Computed values

YIr3B2 (P6/mmm) / GGA-PBEsol / volume: 13 Å³ per atom [measured: YIr3B2 (C2/m): volume 13.18 Å³/atom (diffraction)]